With r2SCAN+SOC, we obtain for LaYAl2 (space group P4/mmm) a calculated bandgap energy of 0.00 eV.

With DD-RSH-CAM, we obtain for CsIO3 (space group R3m) (on the lattice of RbIO3) a calculated bandgap energy of 5.39 eV. Experiment gives unstrained CsIO3 (R3m) a band gap of 4.2 eV (powder).

With hybrid DFT (HSE06), we obtain for Ti2NbCu6 (space group P6/mmm) a calculated bandgap energy of 0.00 eV.

Calculations on thallium bismuth sulfide (space group R-3m) with DFT (r2SCAN) yield a ΔE_f of -0.51 eV per atom.